{"formula": "three-coordinated O vacancy next to the Mg dopant in the polar phase of HfO₂ (Δμ(O) = −2 eV)", "xc": "r²SCAN (Freysoldt)", "relaxation energy of the first electron [eV]": 1.04, "optical depth of the first electron [eV]": 2.47, "binding energy [eV]": 1.64}
{"formula": "vacancy-ordered double perovskite Cs₂TeBr₆", "xc": "r2SCAN", "hole mass in the heaviest direction [mₑ]": 1.81, "holes' distance to the next band at their edge [eV]": 0.81, "electrons' least distance to the next band, among the states near their edge [eV]": 1.02, "holes' least distance to the next band, among the states near their edge [eV]": 0.41, "distance from the electrons' edge to the other spin's [eV]": 0.00, "distance from the holes' edge to the other spin's [eV]": 0.00}
{"formula": "CrIr", "sg": "Pmma", "case": "(100) surface, no spin", "xc": "PBE", "work function [eV]": 4.9}
{"formula": "Al2O3: the α-Al2O3(0001) surface with 1 F, 1 O and 1 H added, structure 36c0da", "xc": "PBEsol", "energy from the start [eV]": 0.19}
{"formula": "3R-In₂ZnS₄", "case": "compare: structure", "xc": "LDA", "volume in LDA [Å³ per atom]": 21.72, "formation energy in LDA [eV per atom]": -0.606, "experiment": "volume = 22.65 Å³/atom (diffraction)"}
{"formula": "AcS", "sg": "Cmcm, orthorhombic", "xc": "r2SCAN", "density [g/cm³]": 7.52, "energy above competing phases [meV/atom]": 244, "cohesive energy [eV/atom]": 5.29, "states at Fermi level [per eV per atom]": 0.44}
{"formula": "AuBO3", "sg": "P63/mmc", "xc": "HSE06", "calculated least direct gap [eV]": 2.44}
{"formula": "AlThCN", "sg": "P6₃mc, hexagonal", "xc": "HSE06", "calculated band gap [eV]": 2.3}
{"formula": "KHf2N3", "sg": "P-3m1", "case": "(0001) surface, another cut", "xc": "r²SCAN+rVV10", "remark": "may be polar", "surface energy [J/m²]": 2.3}
{"formula": "ZrPdAu", "sg": "Pnma", "xc": "r2SCAN", "magnetic moment [μB per atom]": 0.0}
{"formula": "(111) diamond face strained by +1% with hydrogen on two thirds of its sites and OH on the rest", "xc": "LDA", "grafting energy [eV per site]": 0.259, "ionisation potential [eV]": 4.17}
{"formula": "BiLiOCl₂", "sg": "P4/nmm, tetragonal", "xc": "HSE06", "calculated least direct gap [eV]": 3.73}